{"compound": "NaCa3RuO6", "space_group": "R-3c", "method": "r²SCAN shifted to the HSE06 gap", "n(E ⊥ c) at 589 nm": 2.31, "refractive index at 589 nm for light polarized along c": 2.25}
{"compound": "Rb2LiTiCl6", "space_group": "C2/m", "method": "r²SCAN+U+rVV10", "Néel point [K]": 0.81, "mean-field critical temperature [K]": 1.2, "Curie-Weiss temperature θCW [K]": -1.5, "magnon bandwidth [meV]": 0.72, "speed of the fastest magnons [km s⁻¹]": 0.52, "slowest spin-wave velocity vsw [km s⁻¹]": 0.15}
{"compound": "Au2Sn3", "space_group": "P63/mmc", "method": "r2SCAN", "V/N [Å^3/atom]": 24}
{"compound": "MnAs2O6", "space_group": "P-31m", "method": "r²SCAN+U", "shear modulus μ [GPa]": 76.0, "tensile modulus [GPa]": 196, "Poisson ratio": 0.29, "density [g/cm^3]": 5.29, "bulk modulus under hydrostatic loading [GPa]": 141, "A^U": 1.1}
{"compound": "chalcanthite (CuSO4·5H2O)", "method": "r²SCAN+U+rVV10", "mean Cu Bader volume [Å³]": 9.2, "mean H Bader volume [Å³]": 1.6, "mean S Bader volume [Å³]": 3.6, "mean O Bader volume [Å³]": 16.0}
{"compound": "trigonal BiHMgRa", "space_group": "P3m1", "method": "r²SCAN+rVV10 shifted to the HSE06 gap", "n(E ⊥ c) at 589 nm": 3.86, "refractive index at 589 nm for light polarized along c": 3.24}
{"compound": "monoclinic FeLi3Mn2O6", "space_group": "C2/m", "method": "r²SCAN+U", "net magnetization [μB/atom]": 0.0}
{"compound": "trigonal AlPd4ZnZr2", "space_group": "P-3m1", "method": "r2SCAN", "magnitude of the Zn quadrupole coupling constant [MHz]": 19.3, "frequency of the uppermost Zn NQR line [MHz]": 5.79, "aluminum electric field gradient (Vzz) [×10²¹ V/m²]": 3.64, "asymmetry parameter η of the Al EFG tensor": 0.00, "magnitude of the Al quadrupole coupling constant [MHz]": 12.9, "frequency of the uppermost Al NQR line [MHz]": 3.87}
{"compound": "hexagonal Sn2ZnZr6", "space_group": "P-62m", "method": "r2SCAN", "Fermi-level DOS including spin-orbit effects [per eV per atom]": 0.93}
{"compound": "monoclinic O3SrZr", "space_group": "C2/m", "method": "r2SCAN", "V/N [Å^3/atom]": 15, "expt.": "O3SrZr (Pnma): volume 13.79 Å³/atom (diffraction)"}
{"compound": "tetragonal Ba2GaGe3In4", "space_group": "P-4m2", "method": "r2SCAN", "⟨q_Bader⟩(Ba) [e]": 1.29, "⟨q_Bader⟩(In) [e]": 0.06, "⟨q_Bader⟩(Ga) [e]": -0.46, "⟨q_Bader⟩(Ge) [e]": -0.78}
{"compound": "CoPt2Zn", "space_group": "Pmmm", "method": "r2SCAN", "CIELAB lightness": 79, "a* (CIELAB colour)": 1, "b*": -1, "chroma (C*ab)": 1}
{"compound": "tetragonal Cr2Ni9Sb", "space_group": "P4/mmm", "method": "r2SCAN", "magnitude of the Sb quadrupole coupling constant [MHz]": 37.3, "frequency of the uppermost Sb NQR line [MHz]": 11.2}
{"compound": "cubic Au6Ca2Ge", "space_group": "Fm-3m", "method": "r2SCAN", "ħω_p [eV]": 6.36, "r.m.s. Fermi speed [×10⁵ m/s]": 10.1, "product of electrical resistivity ρ and carrier mean free path λ [×10⁻¹⁶ Ω m²]": 12.9}
{"compound": "hexagonal AuBi2Mg6", "space_group": "P-62m", "method": "r2SCAN", "Fermi-level DOS including spin-orbit effects [per eV per atom]": 0.16}
{"compound": "orthorhombic CRhZr3", "space_group": "Cmcm", "method": "r2SCAN", "shear modulus μ [GPa]": 58.0, "tensile modulus [GPa]": 155, "Poisson ratio": 0.34, "density [g/cm^3]": 7.44, "bulk modulus under hydrostatic loading [GPa]": 157, "A^U": 0.53}